DFT results

B2La4N5 (space group C2/m); isotropic Eliashberg theory in r2SCAN; T_c (isotropic Migdal–Eliashberg): 0.0 K
copper gallium selenide (Cu3GaSe4) (space group I-42m); r²SCAN; density ρ: 5.71 g/cm^3; formation energy with respect to competing phases: -1 meV per atom; cohesive energy: 3.48 eV atom⁻¹; density of states at the Fermi level: 0.71 per eV per atom
Ta-Os compound Ta8Os (space group R-3); r2SCAN+rVV10; density ρ: 17.46 g/cm^3; formation energy with respect to competing phases: 8 meV per atom; cohesive energy: 8.53 eV atom⁻¹; density of states at the Fermi level: 0.93 per eV per atom
I2TeY2 (space group R-3m); r2SCAN+rVV10; ΔH_f: -1.52 eV atom⁻¹
Ag2MnGeS4 (space group I-4), (213) surface; r²SCAN (remark: may be polar); surface energy γ: 0.56 J/m^2
orthorhombic CrLaO3; Boltzmann equation in r2SCAN+U (remark: without scattering by spins); κ_lat anisotropy ratio (max/min) at 600 K from BTE calculations using r2SCAN with a Hubbard U correction: 1.26; minimum over directions of the lattice thermal conductivity κ_l at 600 K from Boltzmann transport using r2SCAN with a Hubbard U correction: 2.73 W/(m·K); isotropically averaged lattice contribution to the thermal conductivity at 600 K (DFT+U, r2SCAN functional): 3.18 W/(m·K)
lanthanum zirconium oxide (La2Zr2O7) (space group Fd-3m); r2SCANh; total (electronic + ionic) dielectric constant: 28.7 [expt.: static permittivity 25 (ceramic)]
CrS3Si (space group R-3); HSE06; calculated bandgap: 2.48 eV
Hf3SiO8 (space group P-43m); r²SCAN; ΔH_f: -3.56 eV atom⁻¹
antifluorite Mg2Si, temperature: 300; HSE06; κ_L,c (300 K, BTE, HSE06): 11.63 W/(m·K) [expt.: thermal conductivity 8.75 W/(m K) (300 K, total thermal conductivity)]
Cs-K-Au compound Cs12K3Au4 (space group Im-3m); r²SCAN; lowest principal plasma energy: 1.37 eV; intermediate principal plasma energy normalized to the largest: 1; total solar absorptance of a smooth, flat surface: 64 %; light transmittance τ_v of a layer of thickness 10 nm under daylight illumination: 89 %; localised surface plasmon Q factor (−ε_1/ε_2) for 633 nm light: 0.85; optical reflectivity at a wavelength of 633 nm: 42 %
wurtzite-stannite Cu2ZnGeS4 (space group Pmn21); r2SCAN+rVV10; calculated Kane parameter E_p for the transition across the lowest direct bandgap: 0.89 eV
rubidium silver chromium chloride (Rb2AgCrCl6) (space group Fm-3m); r²SCAN; density ρ: 3.51 g/cm^3; formation energy with respect to competing phases: -5 meV per atom; cohesive energy: 3.25 eV atom⁻¹
Zn2GeSe4 (space group I-42m); r2SCAN, of the electrons alone, at long wavelengths; birefringence: 0.067; refraction index: 2.588
Ga2Mg2S4Te (space group P-3m1); Boltzmann equation in r2SCAN+rVV10; relative coherence contribution to the lattice thermal conductivity at room temperature (BTE, r2SCAN): 2.41 %; average frequency-normalised phonon broadening at room temperature from r2SCAN including dispersion interactions: 2.0 %
D019 Fe3Ga (space group P63/mmc); r²SCAN; cell volume per atom: 12.1 Å^3/atom [expt.: Fe3Ga (Pm-3m): volume 12.45 Å³/atom (diffraction)]
ScNb2C3 (space group P-3m1); r²SCAN; total magnetic moment per atom: 0.00 μB per atom
GeIn2MgN4 (space group Pmn21), temperature: 300; r2SCAN+rVV10; κ_L,c(300 K) from DFT (r2SCAN) + phonon BTE: 44.26 W/(m·K)
ordered Mg0.75Zn0.25S (space group P-43m), temperature: 300, grain: 20, mass of: Mg, mass: 65.4; Boltzmann equation in r2SCAN, with Mg's mass set to 65.4; relative coherence contribution to the lattice thermal conductivity at room temperature (BTE, r2SCAN, one element's mass changed): 1.41 %; four-phonon scattering fraction for heat-carrying modes at room temperature from the Boltzmann transport equation with r2SCAN and an altered atomic mass for one element: 14.3 %; phonon MFP at 50% κ_L accumulation at room temperature from the r2SCAN BTE with the atomic mass of one element modified: 229.2 nm; lattice thermal conductivity along the a axis at room temperature from the Boltzmann transport equation in r2SCAN with the atomic mass of one element changed: 24.53 W/(m·K); phonon thermal conductivity along the b axis at room temperature from r²SCAN Boltzmann transport calculations with the mass of one atomic species modified: 24.53 W/(m·K); lattice thermal conductivity along the c axis at room temperature (BTE, r2SCAN, one element's mass modified): 24.53 W/(m·K)
chalcopyrite As2BeGe; r²SCAN; cell volume per atom: 19.8 Å^3/atom
HfNb2Mo (space group Immm); r2SCAN+rVV10, for the best-conducting or the mean polarisation (remark: above a zero of ε1 at 2.25 eV that is too damped to count); energy ħω_pl of the lowest plasma resonance (highest-conductivity or mean polarisation): 10.53 eV
Cu2GeS4Sr (space group P3221); r2SCAN+rVV10; ΔH_f: -0.95 eV atom⁻¹
La2O2Si (space group I4/mmm); r2SCAN+rVV10; ΔH_f: -2.52 eV atom⁻¹
lanthanum gallium oxide (La3GaO6) (space group Cmc21); r²SCAN; total (electronic + ionic) dielectric constant: 17.3
iron germanide (Fe6Ge5) (space group C2/m); r²SCAN; largest site-resolved magnetic moment: 2.51 Bohr magnetons; J_s: 1.02 T; magnitude of the spin polarization at the Fermi level: 28 %; energy of the lowest non-ferromagnetic order relative to the ferromagnetic state: 21 meV per magnetic atom
GeTeZr2 (space group R3m); r²SCAN; light transmittance τ_v of a layer of thickness 10 nm under daylight illumination: 27 %; localised surface plasmon Q factor (−ε_1/ε_2) for 633 nm light: 0.00; optical reflectivity at a wavelength of 633 nm: 46 %; reflectance difference between polarizations at 633 nm: 5 points; average interband ε_2 from 800 to 2500 nm: 34.4; average 700–1350 nm optical absorption per particle volume for a small spherical nanoparticle in water: 5.7 μm² per μm³
titanium tin antimonide (Ti6SnSb) (space group Pm-3); r²SCAN; cell volume per atom: 18.1 Å^3/atom
lanthanum gallium oxide (La3Ga5O12) (space group Ia-3d); a photodiode's simulation (drift-diffusion, with HSE06's gap and AMSET on r2SCAN's bands); bandwidth (BW) as a photodiode: 6.74 GHz; bandwidth × quantum efficiency: 6.74 GHz; photodiode saturation current density: 748.7 A/cm²; quantum efficiency at a wavelength of 193 nm: 100 %
monoclinic Lu2O3 (space group C2/m); r2SCAN, averaged at 300 K, over all directions; direction-averaged hole mass: 2.88 m_0
YPaTe4 (space group R-3m); r2SCANh; ε_∞: 12.81; frequency of the softest optical mode at the Brillouin-zone center: 49 cm^-1; wavenumber of the highest vibrational mode at the Brillouin zone center with TO–LO splitting: 162 cm^-1
Al2Cd3Ge3O12 (space group Ia-3d), gap: HSE06, wavelength: 589, thickness: 500; r2SCAN with independent particles and HSE06's gap, where absorption reaches 1 per μm (remark: by direct transitions alone, 0.66 eV above the indirect gap); absorption onset (α = 1 μm⁻¹): 4.83 eV
zirconium aluminum nitride (Zr2AlN) (space group Cmcm); r²SCAN; ΔH_f: -1.21 eV atom⁻¹